DFT results

Q: What does GGA-PBEsol give for monoclinic Pt₇Ni₃ (space group C2/m) (spins ferromagnetic)?
A: The calculated energy gap is 0.00 eV.

Q: What does r²SCAN give for CsCl-type RhMn?
A: The average volume per atom is 13.8 Å³ per atom.
When it is measured, the volume is 14.20 Å³/atom (diffraction).

Task: estimate the v2-sregTM result for orthorhombic NbRuO₄ (space group Cmmm).
Answer: average DOS within approximately ±0.2 eV of the Fermi level 0.626 states/eV per atom

Task: estimate the r²SCAN result for tetragonal ZrTiSn₂Se₂ (space group P4mm) (at 4 GPa).
Answer: average DOS within approximately ±0.2 eV of the Fermi level 0.355 states/eV per atom

Task: estimate the r²SCAN result for Sc3RhCo2 (space group I4/mmm) (at 4.5 GPa).
Answer: magnetic moment per atom 0.12 μB per atom

Q: What does PET-MAD-S 1.6 (machine-learned potential) give for Pb7S5Se2 (space group C2/m) (+1.5% biaxial strain in the (001) plane)?
A: The strain-induced change in total energy is 3.033 meV per atom and the average in-plane stress (tensile positive) is 1.168 GPa.

Task: estimate the rSCAN result for tetragonal NaAlSiS₄ (space group I4̄).
Answer: average volume per atom 23.4 Å³ per atom

Task: estimate the r²SCAN result for MnAu3 (space group I4/mmm) (remark: not the ground state; without LO-TO splitting).
Answer: highest optical phonon frequency at Γ 160 cm^-1

Task: estimate the PBEsol+SOC result for LaCo (space group P63/mmc) (-0.5% biaxial strain in the (0001) plane).
Answer: average DOS within approximately ±0.2 eV of the Fermi level 0.720 states/eV per atom, maximum local spin moment 0.674 μB and largest orbital moment magnitude on any atom 0.027 μB

Q: What does PET-OMat-S (machine-learned potential) give for orthorhombic CoPt₂Al₂ (space group Imm2) (remark: without LO-TO splitting)?
A: The highest optical phonon frequency at Γ is 373 cm^-1.

Q: What does TPSS give for scheelite-type YVO₄ (at 3 GPa)?
A: The calculated lowest direct band-gap energy E_dir is 3.001 eV.
In the lab, YVO4 (I41/amd) at ambient pressure shows a band gap of 3.7 eV (phosphor host, Eu activated).

Q: What does GGA-PBEsol give for tetragonal BaNiGe₃ (space group I4mm)?
A: The formation energy from the elements is -0.52 eV per atom.

Task: estimate the GGA-PBEsol result for GdCuF6 (space group R-3m) (remark: doubtful).
Answer: directionally averaged hole effective mass (harmonic mean) 1.419 m₀

Task: estimate the B1WC result for beta-InSe (space group P6₃/mmc) (at 1 GPa).
Answer: calculated energy gap 1.22 eV
As measured, InSe (P63/mmc) has a band gap of 1.34 eV (as the energy of the lowest free exciton, at 17 K, by optical absorption, on a single crystal).

Task: estimate the HSE result for CrSi2 (space group Fddd).
Answer: longest Cr bond length in the first coordination shell 2.503 Å

Task: estimate the Stillinger-Weber (force field) result for Hg5Se4Te (space group R3m) (-1.5% biaxial strain in the (0001) plane).
Answer: average volume per atom 28.7 Å³ per atom

Q: What does HSE give for rhombohedral IrAsF₆ (space group R3̄)?
A: The calculated lowest direct band-gap energy E_dir is 3.642 eV and the directionally averaged hole effective mass (harmonic mean) is 2.857 m₀.

Task: estimate the LDA result for tetragonal HfPd₈ (space group I4/mmm).
Answer: formation energy from the elements -0.46 eV per atom

Task: estimate the GGA-PBEsol result for orthorhombic Hf₂ZrScNb₄ (space group Cmm2) (Cmm2 order with 67% unlike pairs).
Answer: formation energy from the elements 0.10 eV per atom

Q: What does AM05 give for tetragonal Ni₂TlSe₂ (space group I4/mmm) (remark: doubtful: it includes the strain energy of another functional's geometry)?
A: The formation energy from the elements is -0.17 eV per atom.

Q: What does Stillinger-Weber (force field) give for rhombohedral Cd₄Hg₃S₆Se (space group R3m)?
A: The average volume per atom is 25.4 Å³ per atom.

Q: What does r²SCAN give for tetragonal SmPt₂Zn₂ (space group P4/mmm)?
A: The average volume per atom is 19.2 Å³ per atom.

Q: What does MGGAC give for orthorhombic BaSr₂Hg₄ (space group Immm)?
A: The average DOS within approximately ±0.2 eV of the Fermi level is 0.809 states/eV per atom.

Q: What does HSE give for tetragonal Ba₂Au₄Zn₃Ga (space group P4̄m2)?
A: The calculated energy gap is 0.00 eV.

Task: estimate the vdW-DF2 result for Lu (space group P63/mmc) (-0.75% uniaxial strain along [11-20]).
Answer: min. optical phonon freq. at Γ (imag. as negative) 66.53 cm^-1

Task: estimate the LAK result for monoclinic HfGeSi₂O₈ (space group Pm) (remark: doubtful: it includes the strain energy of another functional's geometry).
Answer: formation energy from the elements -2.75 eV per atom

Task: estimate the HSE result for monoclinic Cd₅Be₃S₇Te (space group Cm).
Answer: calculated lowest direct band-gap energy E_dir 2.360 eV and median energy of optical transitions 7.059 eV

Task: estimate the PET-OMAD-S+D3(BJ) (machine-learned potential) result for monoclinic Sr₂GaP₂O₈F₂ (space group P2₁/c) (remark: without LO-TO splitting).
Answer: highest optical phonon frequency at Γ 1048 cm^-1

Task: estimate the r²SCAN result for hexagonal CrCoGe (space group P6̄2m) (remark: doubtful: it relaxed to a cell whose proportions differ from the given one's by over 8%).
Answer: average DOS within approximately ±0.2 eV of the Fermi level 0.514 states/eV per atom, degree of spin polarisation around E_F 57.76 %, Hill-averaged shear modulus G_H 68.09 GPa, Hill-averaged Young's modulus 178.1 GPa, elastic modulus C11 262.3 GPa and elastic modulus C12 102.9 GPa

Task: estimate the WC result for tetragonal Zr₂PdNi₃In₂ (space group P4̄m2).
Answer: average DOS within approximately ±0.2 eV of the Fermi level 0.755 states/eV per atom

Task: estimate the LDA result for MoTlBr6 (space group Fm-3m) (remark: doubtful: it includes the strain energy of another functional's geometry).
Answer: formation energy from the elements -0.68 eV per atom

Q: What does r²SCAN give for triclinic Ti₂TaMoC₃ (space group P1̄)?
A: The average volume per atom is 11.8 Å³ per atom.